Computed values

cubic perovskite potassium magnesium fluoride; PBE; static dielectric constant: 7.2 [lab value: static permittivity = 5.39 (single crystal, infrared reflectivity at room temperature)]
rock-salt RbBr (space group Fm-3m); PBE; volume: 43.2 Å³/atom [lab value: volume = 40.65 Å³/atom (diffraction)]